Computed values

Formula, Symmetry, System, Theory, Remark, Result, measured
Si3C2Ge, P3m1, -, PBE+SOC, -, cell volume per atom 13.1 Å³ per atom, -
monoclinic ZnMg5, P2/m, -, LAK, doubtful: it includes the strain energy of another functional's geometry, formation energy per atom 0.00 eV atom⁻¹, -
tetragonal Zr2LiScO6, I-42m, -, SevenNet-l3i5 (machine-learned potential), -, lowest optical-branch frequency at the BZ center (negative for an imaginary mode) -236.4 1/cm, -
rock-salt YN, Fm-3m, +1.6% uniaxial strain along [110], PBEsol, doubtful: the gap is so narrow that the bands may be crossed or inverted, calculated smallest direct gap 0.415 eV, "unstrained YN (Fm-3m): smallest direct gap 1.45 eV (powder, optical absorption edge)"
monoclinic SbGaAs2, Pm, -, PET-OMAD-S (machine-learned potential), without LO-TO splitting, maximum zone-center phonon frequency (no LO-TO splitting) 258 1/cm, -
LiBiS3, R-3c, -, HSE06+D3(BJ)-ATM, -, calculated E_gap 0.00 eV, -
perovskite potassium zinc fluoride, -, "[001] axis strained by +2%, remaining dimensions unchanged", PBE, doubtful, orientationally averaged effective hole mass (harmonic average) 1.117 m₀, -
AlN, F-43m, -, PBE, -, compression modulus 194 GPa, "AlN (wurtzite, P63mc): bulk modulus 202 GPa"
Sc2InAlO6, R3, -, r²SCAN, -, electron effective mass m* 0.51 m₀, -
trigonal FePd, P-3m1, -, PBEsol, -, ρ_calc 10.15 g/cm³; mean NN distance 2.594 angstrom; a-axis length 2.663 angstrom; unit-cell parameter c 8.643 angstrom; mean distance between the iron site and the 12 closest atoms 2.628 angstrom, -
tetragonal gallium antimonide (GaSb), I-4m2, "[110] axis strained by -2.25%, remaining dimensions unchanged", PET-MAD-S 1.6 (machine-learned potential), -, lowest optical-branch frequency at the BZ center (negative for an imaginary mode) 75.71 1/cm, -
cubic Zn2SSe, F-43m, -, PET-OMAD-S (machine-learned potential), -, cell volume per atom 20.8 Å³ per atom, -
cubic NiCdAg3Se4, P-43m, -, PBE, -, a-axis length 6.112 angstrom; ρ_calc 5.895 g/cm³; mean NN distance 2.566 angstrom; minimum distance from Se to its nearest neighbors 2.498 angstrom; largest Se–ligand distance in the first coordination shell 2.795 angstrom, -
cubic AgTe, F-43m, -, LDA, -, average DOS within approximately ±0.2 eV of the Fermi level 0.753 states/eV per atom; ⟨vF⟩ 6.340 10⁵ m/s, -
tetragonal FeMnSr2O6, P4/mmm, -, PET-OMat-S (machine-learned potential), without LO-TO splitting, maximum zone-center phonon frequency (no LO-TO splitting) 529 1/cm, -
NiSi2, Fm-3m, -, PBE, without LO-TO splitting, maximum zone-center phonon frequency (no LO-TO splitting) 314 1/cm, -
AlB3N2Sb2, Pmm2, -, rVV10, -, formation energy per atom 0.19 eV atom⁻¹, -
hexagonal MoW3S8, P-6m2, -, r²SCAN+D3(BJ)-ATM+SOC, -, calculated smallest direct gap 1.357 eV, "Mo0.25W0.75S2 (alloy, P63/mmc): optical gap 1.9 eV (1 layer, reflectance contrast at room temperature)"
CdZnSiO4, Imma, -, PBEsol, -, orientationally averaged effective hole mass (harmonic average) 1.019 m₀, -
monoclinic CoZnPt2O4, P2/m, -, PBE+rVV10L, "doubtful: the average over energy may be far from the value at the Fermi level itself, and can even change the other way", average DOS within approximately ±0.2 eV of the Fermi level 0.591 states/eV per atom, -
rhombohedral AlAg5La2, R-3m, -, r²SCAN, -, average DOS within approximately ±0.2 eV of the Fermi level 0.511 states/eV per atom, -
Ge2Si, C2/m, at 8 GPa, GW (G0W0 from PBEsol), -, calculated smallest direct gap 1.448 eV, -
A-type Y2O3, P-3m1, -, PBEsol0, -, calculated smallest direct gap 6.808 eV, Y2O3 (Ia-3): band gap 5.6 eV (approximate value)
trigonal Ga3NPAs, P3m1, at the lattice parameters of Al3NPAs, PBE, -, average DOS within approximately ±0.2 eV of the Fermi level 0.090 states/eV per atom, -